First-principles data

Experimentally, CBrN (Pmmn) at ambient pressure has a highest zone-centre phonon of 2190 cm⁻¹ (polycrystal, 78 K, Raman). When CBrN (P4/nmm) (at 1 GPa) is calculated with HSE06+D3 (remark: without LO-TO splitting), the highest Γ-point phonon frequency is 2333 1/cm.
When LuCaNaF6 (P3) is calculated with HSE, the calculated minimum direct band gap is 9.643 eV.
We ran OFR2 on BiPbAu (P3m1) and found that its near-Fermi-level density of states (DOS, window half-width ≈ 0.2 eV) is 0.462 states/eV per atom and its average electron speed at the Fermi level is 9.303 10⁵ m/s.
We ran r²SCAN on RuTiBaO6 (P-31m) (at 1.5 GPa) and found that its V/N is 14 Å3/atom.
When In3AgNd (I4mm) is calculated with PBEsol+U, the magnetic moment is 0.6 Bohr magnetons per atom.
We ran HSE on CaRbSbI6 (P312) and found that its a-axis length is 7.960 angstrom, its c is 8.165 angstrom, its ρ is 3.739 g cm⁻³ and its average nearest-neighbour interatomic distance is 3.118 angstrom.
When KGaOSe (Pmm2) is calculated with r²SCAN, the calculated bandgap energy is 0.0 eV.
In experiments on unstrained GeSe (Pnma), the smallest direct gap is 1.15 eV (single crystal, room-temperature absorption). We ran DD-RSH-CAM on α-GeSe (Pnma) (+1.5% uniaxial strain along [010]) and found that its calculated minimum direct band gap is 1.397 eV.
We ran r²SCAN on InBiS2 (R-3m) (+1.6% biaxial strain in the (0001) plane) and found that its a-axis length is 3.813 angstrom, its c is 25.22 angstrom, its ρ is 6.085 g cm⁻³, its average nearest-neighbour interatomic distance is 2.663 angstrom, its min. Bi–1NN distance is 2.772 angstrom and its longest Bi bond length in the first coordination shell is 2.772 angstrom.
We ran PET-OMat-S (machine-learned potential) on Ni4Pt3RuGe4 (P3m1) (remark: doubtful: it relaxed to a cell whose proportions differ from the given one's by over 8%) and found that its heat of formation is -0.2 eV/atom.
We ran GGA-PBEsol on PtPd3Y4 (P4/mmm) and found that its calculated bandgap energy is 0.0 eV.
When Hf2Ge (I4/mcm) (+0.8% biaxial strain in the (110) plane) is calculated with r2SCAN+SOC, the energy difference ΔE with respect to the unstrained lattice is 2.163 meV per atom and the mean in-plane normal stress in the tension-positive convention is 2.252 GPa.
When C3H3BrN2O3 (P21/m) (at 2 GPa) is calculated with HSE06+D3, the longest Br bond length in the first coordination shell is 1.826 angstrom and the volumetric strain is -12.24 %.
We ran PET-OMat-S (machine-learned potential) on ZnPdIrCa2 (Imm2) and found that its Voigt–Reuss–Hill shear modulus is 31.85 GPa, its isotropic Young's modulus in the Voigt–Reuss–Hill (VRH) scheme is 83.60 GPa, its VRH Poisson's ratio is 0.312, its polycrystalline P-wave velocity is 4.085 km/s, its transverse wave speed c_T in a polycrystalline solid is 2.134 km/s and its Debye characteristic temperature from elastic data is 257.3 K.
When As4S2TeSeCl4 (Cm) is calculated with M06-SX, the calculated bandgap energy is 1.9 eV.
When Ga2Al3BAs6 (Cm) is calculated with r²SCAN, the min. As–1NN distance is 2.119 angstrom and the longest As bond length in the first coordination shell is 2.539 angstrom.